DFT results

compound	space group	case	measured	method	remark	result
ordered Mg0.5Zn0.5Cu2	No. 216	-	-	DFT-PBEsol	-	lowest optical phonon at the zone centre (negative if imaginary) 79.38 cm⁻¹
LaMg6Al2	No. 123	-	-	DFT-HSE06	doubtful: it includes the strain energy of another functional's geometry	formation energy -0.17 eV per atom
CdTiO3	No. 36	-	CdTiO3 (Pnma): band gap 2.8 eV (powder, diffuse reflectance)	DFT-HSE06	-	theoretical smallest direct gap 3.742 eV
ScSeF	No. 12	under biaxial strain of +0.75% in the (001) plane	-	MACE-MPA-0+D3(BJ) (machine-learned potential)	-	volume 18.0 Å³ per atom
CsInCl2	No. 15	-	-	HISS	-	theoretical band gap 3.41 eV
SnSi3	Pmn21	-	-	DFT-HSE06	-	volume 23.3 Å³ per atom
Ba4Tl3InBiAs3	No. 8	-	-	MACE-MPA-0+D3(BJ) (machine-learned potential)	-	formation energy -0.65 eV per atom
CdSiF6	No. 148	-	-	SevenNet-0 (machine-learned potential)	without LO-TO splitting	highest zone-center phonon 672 cm⁻¹
HfNb2Au9	No. 164	-	-	MACE-MPA-0 (machine-learned potential)	-	formation energy 0.05 eV per atom
CsGaPH	P3m1	-	-	DFT (LDA)	-	bulk modulus 43 GPa
Al3PAs2	No. 44	external pressure of 8 GPa	-	DFT-HSE06	-	theoretical smallest direct gap 2.133 eV
CaRhP	No. 187	-	-	HSE12s	-	theoretical band gap 0.00 eV